{"formula": "AlZr2Te2", "sg": "I4/mmm", "xc": "DFT (PBE)", "net moment [μB per atom]": 0.00}
{"formula": "Th3IrAs2", "sg": "P4/nmm", "xc": "the learned potential PET-MAD, at its own relaxed structure and not DFT's", "volume, as a learned potential alone relaxes it [Å³ per atom]": 26.44, "formation energy, as a learned potential alone relaxes it [eV per atom]": -1.382, "energy above rivals, as a learned potential alone relaxes it [meV per atom]": 33}
{"formula": "KBiTi2O6", "sg": "I4mm", "xc": "r2SCAN+rVV10", "net moment [μB per atom]": 0.00}
{"formula": "YbMn2Sb2", "sg": "P-3m1", "measured": "ordered moment = 3.6 μB (for Mn, give or take 0.1, by neutron diffraction)", "xc": "r2SCAN meta-GGA", "largest atomic moment [μB]": 4.20, "magnetisation [T]": 0.00, "size of the spin polarisation at Fermi level [%]": 0.0, "lead of parallel spins over the best other order [meV per magnetic atom]": -218}
{"formula": "Cr3VO6", "sg": "R3", "xc": "DFT (PBE)", "net moment [μB per atom]": 0.10}
{"formula": "Ba3MoTc2O9", "sg": "C2/m", "xc": "r2SCAN+U", "energy of formation [eV per atom]": -2.54}
{"formula": "Li8PtO6", "sg": "R-3", "xc": "HSE06 hybrid DFT", "calculated least direct gap [eV]": 4.05}
{"formula": "Li2MnF4", "sg": "Aea2", "xc": "r2SCAN+U", "volume [Å³ per atom]": 11.9}